Simulation summary

| Compound | Space group | Case | experimental value | Theory | Remark | Result |
|---|---|---|---|---|---|---|
| FeNi | Cccm, orthorhombic | (0 0 1)-oriented surface, 3.7 Å film | - | DFT-PBE | - | γ_surf 2.3 J/m2 |
| NbWS2Se2 | P-6m2 | neutral W vacancy, 24-atom cell, from the pure elements | - | r2SCAN+rVV10 | doubtful: it includes the strain energy of another functional's geometry | formation energy 4.8 eV |
| WSSe | P-3m1, trigonal | ultrathin sheet, 3 layers | - | vdW-DF-cx | doubtful | E_vac − E_VBM 5.2 eV |
| ordered Ga0.5Al0.5N | P3m1, trigonal | neutral native nitrogen interstitial (N_i), 48-atom cell, from the pure elements | - | AM05 | doubtful: it includes the strain energy of another functional's geometry | formation energy 4.6 eV |
| AlNbO4 (aluminum orthoniobate) | Pbcn, orthorhombic | (0 1 0)-oriented surface, 11.3 Å film | - | DFT-HSE06 | - | EA 3.7 eV |
| alpha-quartz silicon(IV) oxide | - | (0001)-oriented surface, 11.0 Å film | bulk SiO2 (P42/mnm): optical gap = 8.75 eV (single crystal, 290 K, optical absorption threshold) | PBE+D3(BJ) | - | calculated lowest direct band-gap energy E_dir 4.284 eV |
| Zn4Mg3S6Se | P1, triclinic | neutral magnesium vacancy defect (Vac_Mg) (site 2 of 3), 28-atom cell, from the pure elements | - | DFT-PBEsol | - | formation energy 5.7 eV |
| YB2C2 | P4/mbm | Sr substituting for Y, 1 in 8 | - | DFT-r2SCAN | - | density of states N(E) averaged over approximately EF ± 0.4 eV 0.151 states/eV per atom |
| Cd2Ba3As4 | C2/m, monoclinic | - | volume = 29.56 Å³/atom (296 K, diffraction) | DFT-PBE | - | cell volume per atom 31 A^3/atom |
| Hf3Se5S | P31m, trigonal | - | - | MS2 | doubtful: it includes the strain energy of another functional's geometry | E_f -1.4 eV/atom |
| NiLiP | P4/nmm, tetragonal | (1 0 0)-oriented surface, 7.5 Å film | - | PET-OMat-S (machine-learned potential) | - | γ_surf 0.9 J/m2 |
| MoTaS2Se2 | P-6m2, hexagonal | iron atom occupying a molybdenum lattice site (Fe_Mo), under -3% of biaxial strain in the (0001) plane (on the ordered crystal's own axes), 1 in 4 | - | DFT (LDA) | doubtful: it includes the strain energy of another functional's geometry | ΔE_sub 2.8 eV |
| AuBe5-type Cu5Zr | - | neutral nitrogen at an interstitial site (N_i), 24-atom cell, Zr-rich | - | DFT-PBEsol | doubtful | formation energy 0.5 eV |
| B8 magnesium telluride | - | selenium atom occupying a tellurium lattice site (Se_Te), 1 in 24 | undoped MgTe (F-43m): band gap = 3.6 eV | rSCAN | - | calculated maximum gap around the Fermi energy 1.347 eV; calculated gap between the highest occupied and lowest unoccupied levels 1.347 eV |
| VSe (vanadium(II) selenide) | P6_3/mmc, hexagonal | (11-20)-oriented surface, 7.3 Å film | - | PW91 | not the ground state | density of states N(E) averaged over approximately EF ± 0.4 eV 1.155 states/eV per atom; spin polarization P close to the Fermi level 38.50 %; highest spin moment of any atom 1.809 μB |
| InAlPSb | R3m | (11-20) surface, 8.6 Å film | - | HSE06@PBE | - | calculated E_gap 1.7 eV |